Calculated properties

Calculations on tetragonal zirconia with GGA-PBE (remark: without LO-TO splitting) yield a highest optical phonon frequency at Γ of 621 cm⁻¹. Experimentally, it has a highest zone-centre phonon of 648 cm⁻¹ (tetragonal, powder, Raman spectroscopy). Calculations on rhombohedral AlAuSe2 (No. 160) with PET-OMat-S (machine-learned potential) (remark: without LO-TO splitting) yield a highest optical phonon frequency at Γ of 336 cm⁻¹.